Calculated properties

Q: What does HSE06 hybrid DFT give for CaCd₃O₄ [Cmmm]?
A: The complexity factor of the electrons in HSE06 is 1, the electron mass in HSE06, in the lightest direction is 0.22 mₑ, the electron mass in HSE06, in the heaviest direction is 0.22 mₑ, the assured complexity factor of the electrons in HSE06 is 1, the assured density-of-states mass of the electrons in HSE06 is 0.22 mₑ and the least vertical distance from the electrons' band to the next, near its edge, in HSE06, up to 5 eV is 4.48 eV.

Q: What does r2SCAN meta-GGA give for Mg₄Ag₃Sn [Im3̄m]?
A: The density is 5.82 g/cm³, the energy above competing phases is 52 meV/atom, the cohesive energy is 2.50 eV/atom and the states at Fermi level is 0.26 per eV per atom.

Q: What does an estimate of Ce³⁺'s light (PBEsol ΔSCF and a learned potential's force constants, scaled to measurement) give for lanthanum(III) molybdate (La₂Mo₃O₁₂) [C2/c]?
A: The estimated energy of Ce³⁺'s 5d-4f emission is 2.68 eV.

Task: estimate the r²SCAN+rVV10 result for SmBiOS₂ [P4/nmm].
Answer: volume 21.8 Å³ per atom

Q: What does r²SCAN+rVV10 give for BaAl₄Se₇ [Pc]?
A: The volume is 26.2 Å³ per atom.
Experimentally, BaAl4Se7 (Pc) has a volume of 25.32 Å³/atom (93 K, diffraction).

Q: What does r²SCAN+rVV10 give for La₃Bi₂Se [P3̄m1]?
A: The volume is 33.5 Å³ per atom.

Task: estimate the r²SCAN+rVV10 result for BaCu₂GeTe₄ [Ama2].
Answer: bulk modulus 28 GPa

Task: estimate the r2SCAN meta-GGA result for Y2CoSn6 [Cmmm].
Answer: density 7.25 g/cm³, energy above competing phases 15 meV/atom, cohesive energy 4.03 eV/atom and states at Fermi level 0.40 per eV per atom

Q: What does r²SCAN+rVV10 give for a (010)-oriented surface of Ag₂CdSiTeSe₃ [Cm]?
A: The adsorption energy of whole H2S in the try's functional is -0.87 eV.

Q: What does r²SCAN0 give for hafnon (hafnium silicate)?
A: The volume is 10.6 Å³ per atom.
In the lab, it shows a volume of 10.73 Å³/atom (diffraction).

Q: What does r²SCAN+U give for a (010)-oriented surface of LaSm₃Fe₄O₁₂ [Pm]?
A: The surface energy is 1.40 J/m².

Task: estimate the RPBE result for Sn₃Se [Pmm2] (remark: on (010)).
Answer: double layer's capacitance in RPBE 15.2 μF/cm² and potential of zero charge in RPBE -0.75 V

Task: estimate the HSE06 hybrid DFT result for CuHg₂GaSe₄ [I4̄2m].
Answer: computed band gap 0.45 eV

Q: What does r2SCAN meta-GGA give for Hf₈C₂N₃ [C2/m]?
A: The elongation of the equilibrium shape is 1.04, the flatness of the equilibrium shape is 1.05, the share of the equilibrium shape on its main form of face is 28 %, the mean surface energy of the equilibrium shape is 2.234 J/m², the formation energy of a 5 nm particle is -0.949 eV per atom and the sphericity of the equilibrium shape is 0.94.

Q: What does r²SCAN+rVV10 give for TiNbB₂ [Amm2]?
A: The density is 6.16 g/cm³, the energy above competing phases is -1 meV/atom, the cohesive energy is 6.97 eV/atom and the states at Fermi level is 0.40 per eV per atom.

Task: estimate the r2SCAN meta-GGA result for a (101̄0)-oriented surface of MoCoP₂ [P6₃/mmc] (no spin).
Answer: work function 5.00 eV

Q: What does r2SCAN meta-GGA give for a (011)-oriented surface of CsErZnTe₃ [Cmcm]?
A: The surface energy is 0.30 J/m².

Q: What does r²SCAN+rVV10 give for ScCuSn [P6₃mc]?
A: The elongation of the equilibrium shape is 1, the flatness of the equilibrium shape is 1.14, the share of the equilibrium shape on its main form of face is 46 %, the mean surface energy of the equilibrium shape is 1.62 J/m², the formation energy of a 5 nm particle is -0.371 eV per atom and the sphericity of the equilibrium shape is 0.95.

Task: estimate the r2SCAN meta-GGA result for Th₆MnHg₂ [P6̄2m].
Answer: bulk modulus 63 GPa

Q: What does r2SCAN meta-GGA give for Ti₆Si₂B [P6̄2m]?
A: The density is 4.48 g/cm³, the energy above competing phases is -20 meV/atom, the cohesive energy is 5.54 eV/atom and the states at Fermi level is 0.52 per eV per atom.

Q: What does r2SCAN meta-GGA give for the neutral O vacancy in DyAgO₂ [R3̄m] (remark: 4f moments left out)?
A: The change of the net moment by a vacancy is 0.00 μB.

Q: What does r²SCAN+rVV10 give for Na2Pb2S3 [R-3m]?
A: The density is 5.36 g/cm³, the energy above competing phases is 25 meV/atom and the cohesive energy is 3.42 eV/atom.

Q: What does r²SCAN+rVV10 give for SrTiGeO₅ [P2₁/c]?
A: The net magnetic moment is 0.00 μB per atom.

Q: What does PBE0 give for SrMnHf₇O₁₆ [P1]?
A: The formation energy is -3.44 eV per atom.